DFT results

## AgAsSe$_{2}$ (R$\bar{3}$m)
PBE0 results
lattice parameter a: 3.881 angstrom
c lattice constant: 19.767 angstrom
experiment: a = 3.915, c = 20.376 Å (diffraction)

## yttrium hypocarbide electride
PBE0 results
lattice parameter a: 3.631 angstrom
c lattice constant: 18.157 angstrom
experiment: a = 3.625, c = 17.964 Å (diffraction)